Pb3SSe2 (P-3m1) was studied in PBEsol, where its density of states within about 0.2 eV of the Fermi level equals 0.326 states/eV per atom, its shear modulus (Hill average) equals 15.58 GPa, its Young's modulus (Hill average) equals 42.66 GPa, its elastic constant C11 equals 77.16 GPa, its elastic constant C12 equals 45.35 GPa and its elastic constant C13 equals 47.79 GPa. orthorhombic Ag$_3$Ni (Cmmm) was studied in PBE (remark: doubtful), where its density of states within about 0.2 eV of the Fermi level equals 0.577 states/eV per atom and its mean Fermi velocity equals 4.726 10⁵ m/s. Within rev-vdW-DF2, cubic NbNi$_4$Sn (F$\bar{4}$3m) (on the lattice of ZrNi4Sn) is found to have a net moment of 0.14 μB per atom. Within PBEsol, B2 YZn is found to have a volume of 21.8 Å³ per atom. Measurements on YZn (Pm-3m) find a volume of 22.56 Å³/atom (diffraction). trigonal CSi$_3$ (P3m1) (at 1.5 GPa) was studied in GFN1-xTB (tight binding), where its volume equals 16.1 Å³ per atom. trigonal SSeZr (P3m1) (+1.2% uniaxial strain along [11-20]) was studied in optB88-vdW, where its energy relative to the unstrained cell equals 1.231 meV/atom and its uniaxial stress, positive in tension equals 1.346 GPa. Within HSEsol, tetragonal O$_6$PbSrZr$_2$ (P4/mmm) is found to have a theoretical band gap of 4.36 eV. Within PBE, Li4GeCS6 (Cm) is found to have an elastic Debye temperature of 273.5 K. Within PBE, B32 NaTl (+2% biaxial strain in the (110) plane) is found to have a density of states within about 0.2 eV of the Fermi level of 0.442 states/eV per atom, a mean Fermi velocity of 6.429 10⁵ m/s, an energy relative to the unstrained cell of 2.469 meV/atom and a mean in-plane stress, positive in tension of 0.648 GPa. tetragonal CaPbTe$_2$ (P4/mmm) (+0.8% biaxial strain in the (001) plane) was studied in optB88-vdW, where its energy relative to the unstrained cell equals 1.377 meV/atom and its mean in-plane stress, positive in tension equals 0.786 GPa. Within PBE, cubic perovskite BaO$_3$Zr (remark: without LO-TO splitting) is found to have a top optical phonon of 475 cm⁻¹. Experimentally, it has a highest zone-centre phonon of 516 cm⁻¹ (cubic perovskite, single crystal, infrared reflectivity with Kramers-Kronig analysis). hexagonal AsBiMn$_2$ (P$\bar{6}$m2) was studied in SevenNet-l3i5 (machine-learned potential), where its energy of formation equals -0.01 eV per atom. SnReSe4 (P3m1, no. 156) (at 2 GPa) was studied in rev-vdW-DF2, where its volume equals 22.4 Å³ per atom. Within PBE, hexagonal BiHgO$_2$ (P6$_3$/mmc) (at 3 GPa) is found to have a density of states within about 0.2 eV of the Fermi level of 0.559 states/eV per atom. Within r2SCAN, orthorhombic O$_6$SnSr$_2$Ti (Pmm2) (remark: doubtful) is found to have a hole mass (harmonic mean over directions) of 1.129 m_e. Within GFN1-xTB (tight binding), HfTi3O8 (P2/m) (-0.5% biaxial strain in the (001) plane) is found to have a theoretical smallest direct gap of 1.491 eV. Within CHGNet 0.3.0 (machine-learned potential), monoclinic FeNi$_4$ (C2/m) (+0.8% uniaxial strain along [100]) is found to have a volume of 10.9 Å³ per atom. hexagonal SSe$_3$W$_2$ (P$\bar{6}$m2) was studied in LDA, where its volume equals 18.9 Å³ per atom. hexagonal BaPt$_{10}$Sr (P6/mmm) was studied in PBE, where its volume equals 19.4 Å³ per atom. trigonal GaIn$_3$Se$_2$Te$_2$ (P3m1) (+0.5% uniaxial strain along [1-100]) was studied in LDA, where its volume equals 30.4 Å³ per atom. Within PBE, monoclinic CN$_2$Zr$_3$ (C2/m) (C2/m order with 50% unlike pairs) is found to have a theoretical band gap of 0.00 eV. cubic O$_2$Zr (Fm$\bar{3}$m) (at 3 GPa) was studied in PET-OMat-S (machine-learned potential), where its lowest optical phonon at the zone centre (negative if imaginary) equals 238.6 cm⁻¹. Within SevenNet-l3i5 (machine-learned potential), BaSrHfZrO6 (F-43m) (-1% biaxial strain in the (001) plane) is found to have an energy relative to the unstrained cell of 3.349 meV/atom and a mean in-plane stress, positive in tension of -3.696 GPa. Within PBE, P2TeO8 (Pnnm) is found to have a longest distance from O to its first shell of neighbours of 1.612 Å.